crystal  symmetry  system  experimental value  theory  result
tetragonal perovskite PbVO₃  -  -  -  r2SCAN meta-GGA  modulus of rigidity 45 GPa; tensile modulus 109 GPa
BaCo₅As₃(010) surface  Cmcm  -  -  r2SCAN meta-GGA  work function 3.11 eV
KEr2CuSe4  Cmcm  -  -  r2SCAN meta-GGA  mass per unit volume 6.25 g cm⁻³; energy above the convex hull of competing phases -11 meV atom⁻¹
TeBr  C2/m  scheme: MBD, parts: chains  -  HSE06+MBD (on r2SCAN+rVV10's structures)  inter-chain binding energy per unit length at the HSE06+MBD level 131 meV/Å
CrVO4-type VPO₄  -  -  -  r2SCAN+U+rVV10  net magnetization 0.00 μ_B/atom
ordered CdTe₀.₂S₀.₈  I-4  -  -  r2SCAN+rVV10  mass per unit volume 5.09 g cm⁻³; energy above the convex hull of competing phases 16 meV atom⁻¹; cohesive energy 2.86 eV atom⁻¹
tau-boride Ta₂Co₂₁B₆  -  -  -  r2SCAN meta-GGA  B0 243 GPa
MnCoGa  P-3m1  spin-paired calculation  -  r2SCAN meta-GGA  average volume per atom 11.2 Å³/atom
PbTe  P63/mmc  -  PbTe (rocksalt, Fm-3m): smallest direct gap = 0.32 eV (300 K)  HSE06 hybrid DFT  computed smallest direct band-gap energy Eg,dir 0.45 eV
FeRh₂Cd  Fm-3m  -  -  r2SCAN meta-GGA  B0 186 GPa
Ruddlesden–Popper Sr₃V₂O₇  I4/mmm  -  -  r2SCAN+U  mass per unit volume 5.24 g cm⁻³; energy above the convex hull of competing phases 7 meV atom⁻¹
ordered Cd₀.₈Zn₀.₂Te  R3m  -  -  r2SCAN+rVV10  mass per unit volume 5.75 g cm⁻³; energy above the convex hull of competing phases 14 meV atom⁻¹; cohesive energy 2.46 eV atom⁻¹
BaV₃O₈  P2₁/m  -  -  r2SCAN+U+rVV10  formation energy from the elements -2.66 eV atom⁻¹
zinc-blende CdTe  F-43m  -  band gap = 1.44 eV (β, 300 K)  G0W0@r2SCAN  G0W0-corrected r2SCAN minimum direct band gap 1.80 eV; lowest direct bandgap relative to the fundamental bandgap (one-shot GW from r2SCAN) 0.00 eV
TiVC₂  R-3m  -  -  r2SCAN meta-GGA  net magnetization 0.00 μ_B/atom
LiGe₂N₃  Cmc2₁  -  -  r2SCAN meta-GGA  mass per unit volume 4.86 g cm⁻³; energy above the convex hull of competing phases -120 meV atom⁻¹; cohesive energy 4.40 eV atom⁻¹
MgTi₂(PO₄)₃  R-3c  -  -  HSE06 hybrid DFT  formation energy from the elements -2.72 eV atom⁻¹
Zr₅Co₁₉P₁₂  P-62m  -  -  r2SCAN meta-GGA  largest site-resolved magnetic moment 1.52 μB; magnetization 0.33 T; Fermi-level spin polarization magnitude 46 %; E(lowest non-FM order) − E(FM) 16 meV per magnetic atom
CuPN2  I-42d  -  -  AFQMC on cohesion (against r2SCAN)  AFQMC correction to the cohesive energy 0.01 eV atom⁻¹
SrAuP  P6₃/mmc  -  -  r2SCAN meta-GGA  average volume per atom 23.2 Å³/atom
Lu₂Co₂Cl  P6₃/mmc  -  -  r2SCAN meta-GGA  formation energy from the elements -0.76 eV atom⁻¹
keutschite (AgCu₂AsS₄)  -  -  -  HSE06 hybrid DFT  computed smallest direct band-gap energy Eg,dir 1.20 eV
ZnCr2O4  Fd-3m  -  formation enthalpy = -1539 kJ/mol (third-law analysis of published high-temperature equilibria)  HSE06 hybrid DFT  formation energy from the elements -2.21 eV atom⁻¹
YPS₄  I4₁/acd  -  volume = 22.47 Å³/atom (diffraction)  HSE06 hybrid DFT  average volume per atom 23.0 Å³/atom
ScZr₃N₄  Pm-3m  -  -  r2SCAN meta-GGA  modulus of rigidity 170.4 GPa; tensile modulus 418 GPa
SrLaZnRuO₆  P2₁  -  -  r2SCAN meta-GGA  modulus of rigidity 62 GPa; tensile modulus 165 GPa
Zr₅Pb₃O  P6₃/mcm  -  -  DFT (PBEsol)  mass per unit volume 10.10 g cm⁻³; energy above the convex hull of competing phases 27 meV atom⁻¹; Fermi-level density of states 0.51 per eV per atom
La₃Pd₄Zn₄  Immm  -  -  r2SCAN meta-GGA  modulus of rigidity 19 GPa; tensile modulus 52 GPa
UN₂(111) surface  Fm-3m  -  -  r2SCAN meta-GGA  surface energy γ 1.20 J/m²
CoCrO₄  Cmcm  -  -  r2SCAN+U  computed smallest direct band-gap energy Eg,dir 1.77 eV
Heusler Co₂NbGa(111) surface  -  -  -  r2SCAN meta-GGA  surface energy γ 2.74 J/m²
Sc3Rh2Si3  Cmcm  -  -  r2SCAN meta-GGA  computed bandgap energy 0.00 eV